Computed values

Formula & Space group & Case & Functional & Remark & Result & observed \\
\hline
(11$\bar{2}$0)-oriented PtCuAl surface & P$\bar{3}$m1, trigonal & 8.5 Å thick film & DFT (r2SCAN) & - & surface energy 1.49 J/m2 & - \\
scheelite-type calcium molybdate & - & Zr$_{\mathrm{Ca}}$, 1 of 4 replaced & hybrid DFT (HSE06) & - & calculated widest gap near the Fermi level 2.810 eV; calculated gap between filled and empty levels 1.310 eV; net spin moment of the cell 2 μB & undoped CaMoO4 (I41/a): band gap 4.76 eV (single crystal, optical absorption edge) \\
NbWMo3 & I4mm & (100) surface, 9.5 Å film & DFT (PBEsol) & - & density of states within about 0.2 eV of the Fermi level 0.978 states/eV per atom & - \\
ilmenite-type zinc metastannate & - & - & hybrid DFT (HSE06) & - & calculated widest gap near the Fermi level 3.296 eV; calculated gap between filled and empty levels 3.296 eV & optical gap 3.7 eV (at an unstated temperature, by optical absorption) \\
SrSnS$_{2}$ & P2$_{1}$/m, monoclinic & - & DFT (PBEsol) & - & bulk modulus 46 GPa & - \\
Hf2CrRh & P4/mmm & neutral Cr vacancy, 32-atom cell, from the pure elements & DFT (r2SCAN) & - & formation energy 1.18 eV & - \\
TaAs (tantalum arsenide) & I4$_{1}$md, tetragonal & vanadium-for-Ta substitution, 1 of 18 replaced & r2SCAN0 & doubtful & calculated widest gap near the Fermi level 0.469 eV; calculated gap between filled and empty levels 0.469 eV & - \\
BaAuNiSn$_{2}$ & P4/nmm, tetragonal & - & hybrid DFT (HSE06) & doubtful: it includes the strain energy of another functional's geometry & formation energy -0.50 eV/atom & - \\
rutile tin dioxide & P4$_{2}$/mnm, tetragonal & Be$_{\mathrm{Sn}}$, 1 of 16 replaced & DFT (PBEsol) & doubtful: the moment doesn't fit the electron count, so bands are partly filled on this k-mesh & net spin moment of the cell 1.549 μB; largest spin moment on one atom 0.348 μB & - \\
HfZr2S3Se3 & - & neutral S vacancy (next to 1 Hf and 2 Zr) in a sheet, 27-atom cell & mTASK & doubtful & electron affinity 4.32 eV & - \\
Ba2SiSe2S3 & Cm & - & DFT (r2SCAN) & - & volume 28.8 Å³/atom & - \\
PtBiSb & P2$_{1}$3, cubic & Sb$_{\mathrm{Bi}}$ (q = 0), 24-atom simulation cell & DFT (r2SCAN) & - & mean outward shift of the defect site's first shell of neighbours -0.060 Å; largest shift of a host atom 0.061 Å & - \\
CsAlSe2 & Ama2 & (110) surface, 11.0 Å film & DFT (r2SCAN) & - & surface energy 0.43 J/m2 & - \\
Cs2ZrCl6 & Fm-3m & - & HSEsol & - & calculated smallest direct gap 5.042 eV & Cs2ZrCl6 (Fm-3m): optical gap 4.77 eV (nanostructure, UV-visible absorption onset) \\
Au$_{6}$AgSn$_{5}$ & Pm, monoclinic & - & TPSS & - & density of states within about 0.4 eV of the Fermi level 0.372 states/eV per atom & - \\
Na$_{2}$Li$_{2}$NpO$_{5}$ & Cm, monoclinic & Ag$_{\mathrm{Na}}$ (site 1 of 2), 1 of 8 replaced & DFT (PBEsol) & - & lattice constant a 10.14 Å; lattice constant b 4.470 Å; lattice constant c 7.211 Å; mean distance from the doped site to its 6 nearest neighbours 2.422 Å; change in volume per atom 0.436 % & - \\